Simulation summary

Within rev-vdW-DF2, WMoO6 (Pmn21, orthorhombic) is found to have a volume per atom of 12.7 Å³ per atom.
Experimentally, LaN (Fm-3m) has a volume of 18.62 Å³/atom (diffraction). Within RPBE, rock-salt LaN (Fm-3m, cubic) is found to have a volume per atom of 19.2 Å³ per atom.
Ru2GeSi (P21, monoclinic) was studied in GGA-PBE, where its volume per atom equals 14.0 Å³ per atom.
As measured, VP2O7 (P21) has a volume of 12.38 Å³/atom (diffraction). Within r²SCAN, VP2O7 (P21) is found to have a volume per atom of 12.6 Å³ per atom.
Within PET-OMAD-S (machine-learned potential), MgZnSe2 (P3m1, trigonal) is found to have a volume per atom of 24.2 Å³ per atom.
Within PBE+D3(BJ), BiSbS3 (R3m, rhombohedral) is found to have a volume per atom of 24.6 Å³ per atom.
Al5P4As (R3m, rhombohedral) was studied in PET-OMAD-S+D3(BJ) (machine-learned potential), where its volume per atom equals 20.4 Å³ per atom.
In4AlP2As3 (Cm, monoclinic) was studied in PET-OMAD-S (machine-learned potential), where its volume per atom equals 25.9 Å³ per atom.
Within GGA-PBEsol, Ga3SbS4 (I4/mmm, tetragonal) is found to have a volume per atom of 19.2 Å³ per atom.
Bi2AlGaO6 (R3) was studied in r2SCAN+rVV10, where its volume per atom equals 11.5 Å³ per atom.
FeCoNi (I4mm, tetragonal) was studied in GGA-PBEsol, where its volume per atom equals 10.7 Å³ per atom.
Measurements on Mg3As2 (Pn-3m) find a volume of 22.70 Å³/atom (diffraction). Within PBE+D3(BJ), Mg3As2 (C2/m) is found to have a volume per atom of 21.0 Å³ per atom.
Within LDA, KRbSn2O3 (R-3m, rhombohedral) is found to have a volume per atom of 20.6 Å³ per atom.
zinc-blende SiGe (F-43m) was studied in GGA-PBEsol, where its volume per atom equals 21.4 Å³ per atom.
In the lab, K2MoCl6 (Fm-3m) shows a volume of 26.55 Å³/atom (diffraction). K2MoCl6 (Fm-3m, cubic) was studied in GGA-PBEsol, where its volume per atom equals 25.6 Å³ per atom.
Within GGA-PBEsol, orthorhombic W2C is found to have a volume per atom of 12.3 Å³ per atom.
In experiments on K3AuGe4 (Pmmn), the volume is 30.13 Å³/atom (diffraction). K3AuGe4 (Pmmn, orthorhombic) was studied in r²SCAN, where its volume per atom equals 30.3 Å³ per atom.
Measurements on BaMg2 (P63/mmc) find a volume of 34.04 Å³/atom (293 K, diffraction). Within GGA-PBEsol, BaMg2 (P63/mmc) is found to have a volume per atom of 32.4 Å³ per atom.
Rb2Hg7 (P-3m1) was studied in GGA-PBEsol, where its volume per atom equals 29.1 Å³ per atom.
Within MACE-MPA-0 (machine-learned potential), ReMo2O9 (P-3m1, trigonal) is found to have a volume per atom of 14.1 Å³ per atom.
In the lab, MgGeO3 (C2/c) shows a volume of 10.88 Å³/atom (293 K, diffraction). Within GGA-PBE, clinopyroxene MgGeO3 is found to have a volume per atom of 11.3 Å³ per atom.
Sc6GaB2Al3N12 (P31m) was studied in GGA-PBEsol, where its volume per atom equals 11.5 Å³ per atom.
Within LDA, Sb4Se3Te3 (P2/m, monoclinic) is found to have a volume per atom of 28.5 Å³ per atom.
Sn2SiGeO8 (Immm, orthorhombic) was studied in GGA-PBE, where its volume per atom equals 10.8 Å³ per atom.